Calculations on TiCo3 (No. 166) (on the lattice of WCo3) with PBEsol yield a density of states N(E) averaged over approximately E_F ± 0.4 eV of 1.300 states/eV per atom, a spin polarization near the Fermi level of -44.22 % and a highest spin magnetic moment among all atomic sites of 1.027 Bohr magnetons. With PET-OMat-S (machine-learned potential), we obtain for CaLaGaPb (No. 38) a lowest q = 0 optical phonon frequency ν_opt (minus sign if imaginary) of 59.84 1/cm. With LAK, we obtain for HgMn2Zn2STe4 (No. 1) a highest spin magnetic moment among all atomic sites of 4.418 Bohr magnetons. Calculations on Fe3CoPdMn (No. 156) (at 10 GPa) with PBEsol yield a density of states N(E) averaged over approximately E_F ± 0.2 eV of 1.334 states/eV per atom, a spin polarization near the Fermi level of -1.18 % and a highest spin magnetic moment among all atomic sites of 2.406 Bohr magnetons. With mBJ, we obtain for Na2NiO2 (No. 71) (-1% biaxial strain in the (100) plane) a m_e* of 2.09 mₑ. Calculations on Ta2V3W (No. 166) (-2% biaxial strain in the (11-20) plane) with r2SCAN yield an a of 5.023 Å, a length of lattice vector c of 12.25 Å, a crystallographic density D_x of 12.75 g/cc, an average nearest-neighbour interatomic distance of 2.643 Å, a d_min(Ta–first shell) of 2.921 Å and a first-shell Ta bond distance (max.) of 3.138 Å. Calculations on Mg2SnTe3 (No. 164) with HSE06 yield a single-crystal elastic constant C44 of 32.38 GPa, a ν_VRH of 0.260, an isotropic aggregate V_P of 3.976 km s⁻¹, a speed of sound (shear waves, polycrystal) of 2.265 km s⁻¹ and a θ_D from the mean sound velocity of 246.1 K. With rMS-RPBEl, we obtain for PbSi7C2 (No. 44) a density of states N(E) averaged over approximately E_F ± 0.2 eV of 0.211 states/eV per atom. Calculations on anticotunnite lithium sulphide with PBEsol yield a volume per atom of 14 Å^3/atom. Experiment gives Li2S (Fm-3m) a volume of 15.62 Å³/atom (diffraction). With r2SCAN+D3(BJ), we obtain for krypton (No. 225) a m_e* of 0.47 mₑ. In the lab, Kr (solid, Fm-3m) shows an electron mass of 0.5 m_e (from Wannier series of methyl iodide impurity, impurity absorption spectra). With LDA, we obtain for RhCo3 (No. 187) a density of states N(E) averaged over approximately E_F ± 0.2 eV of 1.317 states/eV per atom, an average v_F of 2.572 10⁵ m/s, a spin polarization near the Fermi level of -3.03 % and a highest spin magnetic moment among all atomic sites of 1.634 Bohr magnetons. Calculations on VCo2Pt (No. 123) with r2SCAN (remark: doubtful) yield an a of 3.686 Å, a length of lattice vector c of 3.660 Å, a crystallographic density D_x of 12.15 g/cc and an average nearest-neighbour interatomic distance of 2.597 Å. Calculations on CaCu2Al (No. 166) with WC yield a calculated electronic band gap of 0.0 eV. With PET-OMat-S (machine-learned potential), we obtain for TiV3Mo8 (P-4m2) a shear modulus (VRH average) of 48.60 GPa, a VRH Young's modulus of 134.6 GPa, a single-crystal elastic constant C11 of 265.3 GPa, a single-crystal elastic constant C12 of 146.9 GPa, a single-crystal elastic constant C13 of 169.8 GPa and a single-crystal elastic constant C33 of 242.3 GPa. With PBEsol, we obtain for AgAuSn8 (No. 21) a R(589 nm) of 78.19 %, a real part of the complex refractive index at 589 nm of 2.610, an absorption index k at 589 nm of 5.902, a real part of the complex refractive index at 193 nm of 0.513 and an absorption index k at 193 nm of 2.006. Calculations on ZrTi2Ta6 (No. 12) with PET-OMat-S (machine-learned potential) yield a volume per atom of 19 Å^3/atom. Calculations on ZrO2 (P42/nmc) with PBEsol (remark: doubtful) yield a harmonic mean of the directional hole effective masses of 1.556 mₑ. With HSE06, we obtain for cubic perovskite BZO (-2% biaxial strain in the (110) plane) a m_e* of 0.48 mₑ. Calculations on YAl3O6 (No. 148) with r2SCAN yield a crystallographic density D_x of 4.217 g/cc, an average nearest-neighbour interatomic distance of 1.904 Å, an a of 5.146 Å, a length of lattice vector c of 13.69 Å and an avg. NN distance at the Al site (6 neighbors) of 1.947 Å. With PBEsol, we obtain for GdSbSO2 (Cm) a volume per atom of 20 Å^3/atom. Calculations on Mg3WPd12 (No. 123) with SevenNet-l3i5 (machine-learned potential) yield a shear modulus (VRH average) of 48.75 GPa, a VRH Young's modulus of 131.4 GPa, a single-crystal elastic constant C11 of 187.7 GPa, a single-crystal elastic constant C12 of 124.4 GPa, a single-crystal elastic constant C13 of 123.4 GPa and a single-crystal elastic constant C33 of 177.6 GPa. Calculations on Mn2IrRh2PtAl2 (No. 115) with WC yield a magnetization M of 1.1 μ_B/atom. With PBEsol, we obtain for CsAg2AuS2 (No. 15) a calculated direct gap E_g,dir of 1.779 eV. Calculations on CaPbTl2Se2I2 (No. 160) with r2SCAN+rVV10 yield a ΔE_f of -1.1 eV/atom.